First-principles data

At the HSE06 level, RbKAuAs (rubidium potassium gold arsenide) (P21/m, #11) (-2.25% biaxial strain in the (010) plane, other dimensions held) shows a calculated direct band gap of 1.581 eV. At the r2SCAN level, NaLiSc2Te4 (sodium lithium scandium telluride) (I-4, #82) (on the lattice of NaLiGa2Te4) shows a lowest zone-center optical phonon frequency (negative if imaginary) of 33.07 cm^-1. At the LDA level, RbCa2BO3Br2 (R32, #155) shows a lowest zone-center optical phonon frequency (negative if imaginary) of 10.97 cm^-1. At the PBEsol level, fergusonite lanthanum niobate (+1.6% uniaxial strain along [001], other dimensions held) (remark: without LO-TO splitting) shows a highest phonon wavenumber at q = 0 (without LO–TO splitting) of 779 cm^-1. As measured, LaNbO4 (C2/c) has a highest zone-centre phonon of 803 cm⁻¹ (at room temperature, by Raman spectroscopy, on a polycrystal).